{"formula": "Ca2Ni3CuSiGe", "sg": "P3m1, no. 156", "xc": "r²SCAN+rVV10", "mean density of states in a window of roughly ±0.2 eV centred on E_F [states/eV per atom]": 0.486}
{"formula": "BaCa2ZnSnSiO8", "sg": "P3, no. 143", "xc": "MACE-MPA-0 (machine-learned potential)", "cell volume per atom [A^3/atom]": 14.2}
{"formula": "magnesium metasilicate", "sg": "P21/c, no. 14", "case": "under biaxial strain of +3% in the (100) plane, other dimensions fixed", "xc": "optB86b-vdW", "m_e* [m₀]": 0.44}
{"formula": "Ti2PtTe6", "sg": "C2/m", "case": "at 6 GPa", "xc": "r²SCAN+D3(BJ)", "a-axis lattice constant [Å]": 16.16, "unit-cell edge length b [Å]": 3.736, "unit-cell parameter c [Å]": 7.598, "density ρ [g/cc]": 7.970, "mean nearest-neighbour distance [Å]": 2.684, "mean distance between the tellurium site and the 3 closest atoms [Å]": 2.700}
{"formula": "Mn4CoAl5", "sg": "P4/mmm, no. 123", "xc": "r²SCAN", "a-axis lattice constant [Å]": 2.753, "unit-cell parameter c [Å]": 17.13, "density ρ [g/cc]": 5.292, "mean nearest-neighbour distance [Å]": 2.572, "distance from manganese to the closest atom in its first coordination shell [Å]": 2.620, "maximum distance from Mn to its first-shell neighbors [Å]": 2.753}
{"formula": "RuPdSi", "sg": "P4/nmm, no. 129", "xc": "GGA-PBEsol", "remark": "without LO-TO splitting", "ω_max(Γ) [1/cm]": 413}
{"formula": "Y4IrTe3", "sg": "Cmmm, no. 65", "case": "Imma atomic arrangement", "xc": "PET-OMAD-S (machine-learned potential)", "remark": "doubtful: a label or description may not fit the structure that was computed", "E − E(Cmmm ordering) [meV/atom]": 0.005}
{"formula": "Sc3O", "sg": "P6322, no. 182", "case": "+1% equibiaxial strain in (0001)", "xc": "r²SCAN", "a-axis lattice constant [Å]": 5.706, "unit-cell parameter c [Å]": 5.187, "density ρ [g/cc]": 3.426, "mean nearest-neighbour distance [Å]": 2.259, "distance from oxygen to the closest atom in its first coordination shell [Å]": 2.259, "maximum distance from O to its first-shell neighbors [Å]": 2.259}
{"formula": "AuAgCl5", "sg": "C2/m, no. 12", "xc": "SevenNet-0 (machine-learned potential)", "remark": "doubtful: it relaxed to a cell whose proportions differ from the given one's by over 8%; without LO-TO splitting", "ω_max(Γ) [1/cm]": 319}
{"formula": "ordered Cd0.2Mg0.8Se0.6Te0.4", "sg": "Cm, no. 8", "xc": "LDA", "hole eff. mass (directional harmonic avg.) [m₀]": 0.560}
{"formula": "TiTaV2O6", "sg": "R3, no. 146", "xc": "PBEsol+DMFT", "largest long-lived d-shell local moment in the paramagnetic state [μB]": 2.668, "highest instantaneous on-site magnetic moment of the d electrons [μB]": 2.830}
{"formula": "α-silver gallium oxide", "sg": "R-3m, no. 166", "xc": "r²SCAN+D3(BJ)", "cell volume per atom [A^3/atom]": 11.9, "lab value": "AgGaO2 (Pna21): volume = 13.59 Å³/atom (293 K, diffraction)"}
{"formula": "Ag2UF6", "sg": "P-62m, no. 189", "xc": "HSE06", "ΔE_f [eV per atom]": -2.77}
{"formula": "Mn2CoIn", "sg": "F-43m, no. 216", "case": "+3.6% equibiaxial strain in (001)", "xc": "GGA-PBEsol", "remark": "doubtful", "local orbital moment on the most magnetic species [μB]": 0.015, "E_strain [meV/atom]": 12.82, "⟨σ_∥⟩ (tension positive) [GPa]": 3.850}
{"formula": "Na2AgTl3S6", "sg": "C2/m", "case": "+2.25% biaxial strain in the (001) plane, other dimensions held", "xc": "HSE06", "calculated E_gap [eV]": 0.87}
{"formula": "Mg3CdZn3O7", "sg": "R3m, no. 160", "case": "-2.4% equibiaxial strain in (0001)", "xc": "GGA-PBEsol", "m_e* [m₀]": 0.22}
{"formula": "Cs4Au2BiP", "sg": "Amm2", "xc": "PET-OMat-S (machine-learned potential)", "frequency of the lowest Γ-point optical mode (negative values denote imaginary frequencies) [1/cm]": 20.85}
{"formula": "ordered NaIn0.5Ga0.5Te2", "sg": "Pmm2, no. 25", "xc": "SG4", "cell volume per atom [A^3/atom]": 35.6}
{"formula": "Rb2PdF3I", "sg": "Amm2, no. 38", "xc": "r²SCAN", "cell volume per atom [A^3/atom]": 23.5}
{"formula": "vanadium triiodide", "case": "isolated sheet", "xc": "r²SCAN+rVV10", "remark": "doubtful", "workfunction [eV]": 5.70}
{"formula": "Al4N3As", "sg": "Cm", "xc": "MS-B86bl", "mean density of states in a window of roughly ±0.2 eV centred on E_F [states/eV per atom]": 0.049}
{"formula": "MnCo", "sg": "Pnma, no. 62", "xc": "MACE-MPA-0 (machine-learned potential)", "bulk modulus K [GPa]": 133}
{"formula": "C2H3P", "sg": "Cmc21, no. 36", "case": "under 1.5 GPa pressure", "xc": "rVV10", "calculated E_gap [eV]": 2.78}
{"formula": "dihafnium sulfide", "sg": "P63/mmc, no. 194", "case": "uniaxial [1-100] strain of -2.4%", "xc": "r²SCAN+rVV10", "remark": "doubtful", "mean density of states in a window of roughly ±0.2 eV centred on E_F [states/eV per atom]": 0.449}
{"formula": "SrIrNiBiSb", "sg": "P4/nmm, no. 129", "xc": "PET-OMat-S (machine-learned potential)", "frequency of the lowest Γ-point optical mode (negative values denote imaginary frequencies) [1/cm]": 43.57}
{"formula": "ScInS2", "sg": "P63/mmc, no. 194", "case": "-0.5% equibiaxial strain in (10-10)", "xc": "GGA-PBEsol", "E_strain [meV/atom]": 0.538, "⟨σ_∥⟩ (tension positive) [GPa]": -0.611}
{"formula": "BaSbAsO6", "sg": "P312", "xc": "HSE06", "m_e* [m₀]": 0.43}
{"formula": "ScNi4In", "sg": "F-43m", "xc": "GGA-PBEsol", "density ρ [g/cc]": 8.310, "mean nearest-neighbour distance [Å]": 2.540, "a-axis lattice constant [Å]": 6.807, "mean distance between the scandium site and the 16 closest atoms [Å]": 2.854, "lab value": "a = 6.872 Å (MgCu4Sn type)"}
{"formula": "BaLuCuAlO5", "sg": "P4mm", "case": "on the lattice of BaLuCuFeO5", "xc": "PBEsol+SOC", "mean density of states in a window of roughly ±0.2 eV centred on E_F [states/eV per atom]": 0.090}
{"formula": "tribromofluoromethane", "sg": "Pnma, no. 62", "case": "under 4.5 GPa pressure", "xc": "PET-OMAD-S+D3(BJ) (machine-learned potential)", "cell volume per atom [A^3/atom]": 19.6}
{"formula": "ZrPd8", "sg": "I4/mmm, no. 139", "xc": "GGA-PBEsol", "mean density of states in a window of roughly ±0.2 eV centred on E_F [states/eV per atom]": 0.934, "Hill-averaged shear modulus G_H [GPa]": 68.86, "E_Hill [GPa]": 185.1, "elastic constant C11 [GPa]": 313.8, "elastic constant C12 [GPa]": 110.5, "elastic constant C13 [GPa]": 170.9}
{"formula": "Sr2CPNIBr", "sg": "Pm, no. 6", "case": "lattice parameters set to Ba2CPNIBr values", "xc": "GGA-PBEsol", "m_e* [m₀]": 0.51}